* BiZr2 [I4/mmm, no. 139]: WC (remark: doubtful: it includes the strain energy of another functional's geometry) enthalpy of formation -0.40 eV per atom
* SSr3Te2 [P-3m1, no. 164]: PET-OMat-S (machine-learned potential) enthalpy of formation -1.85 eV per atom
* AgCdCuGeS3Se [P1, no. 1]: BEEF-vdW enthalpy of formation -0.39 eV per atom
* B6MoTi2 [P6/mmm, no. 191]: r2SCAN enthalpy of formation -0.87 eV per atom
* AgCd3NbTa5 [Amm2, no. 38]: PET-MAD-S 1.6 (machine-learned potential) enthalpy of formation 0.14 eV per atom
* LiYNiSi [F-43m]: RPA@r2SCAN enthalpy of formation -0.50 eV per atom
* S6SbScZn2 [R3, no. 146]: LDA (remark: doubtful: it includes the strain energy of another functional's geometry) enthalpy of formation -0.83 eV per atom
* ordered SnS0.25Se0.75 [Pmmm, no. 47]: PET-MAD-S 1.6 (machine-learned potential) enthalpy of formation -0.41 eV per atom
* As2Ga3In2Sb3 [R3m, no. 160]: r2SCAN enthalpy of formation -0.26 eV per atom
* AlGa3N2P2 [Amm2, no. 38]: PET-OMAD-S (machine-learned potential) enthalpy of formation -0.41 eV per atom
* LaRhP [P63/mmc]: WC enthalpy of formation -1.27 eV per atom
* MoReS4 [Amm2, no. 38]: optB88-vdW enthalpy of formation -0.81 eV per atom
* 1T-molybdenum(IV) telluride: rVV10 enthalpy of formation -0.01 eV per atom; vs experiment: MoTe2 (P21/m): formation enthalpy -84 kJ/mol (powder, 298.15 K, quoted from O'Hare and Hope)
* Cu2LaMgZn2 [P-3m1, no. 164]: SevenNet-0 (machine-learned potential) enthalpy of formation -0.23 eV per atom
* Ga2Li2Se3Te [C2, no. 5]: SCAN (remark: doubtful: it includes the strain energy of another functional's geometry) enthalpy of formation -0.92 eV per atom
* Cd2SeTe2Zn [I-4m2, no. 119]: r2SCAN enthalpy of formation -0.62 eV per atom
* HfTa3Cr8 [P-4m2]: LDA (remark: doubtful: it includes the strain energy of another functional's geometry) enthalpy of formation -0.09 eV per atom
* Al3CuRu2 [Cmmm, no. 65]: rSCAN (remark: doubtful: it includes the strain energy of another functional's geometry) enthalpy of formation -0.66 eV per atom
* Br6CdPb [R-3, no. 148]: optB88-vdW enthalpy of formation -0.85 eV per atom
* TiVNi [I4mm]: r2SCAN enthalpy of formation -0.14 eV per atom
* ordered TaW1.5Mo0.5 [Amm2, no. 38]: PBEsol enthalpy of formation -0.12 eV per atom
* Li4N6PbSnSr3 [Cm, no. 8]: optB88-vdW enthalpy of formation -0.49 eV per atom
* CsRhTe2 [R-3m]: TM enthalpy of formation -0.64 eV per atom
* Ba2NaSr [Cmmm, no. 65]: PBEsol (remark: doubtful: it relaxed to a cell whose proportions differ from the given one's by over 8%) enthalpy of formation 0.02 eV per atom